formula & space group & method & calculated smallest valence-to-conduction band gap at the same k-point [eV] & lab value \\
\hline
GeS & P63mc & LDA & 1.518 & GeS (Pnma): smallest direct gap = 1.6 eV (single crystal, room-temperature absorption) \\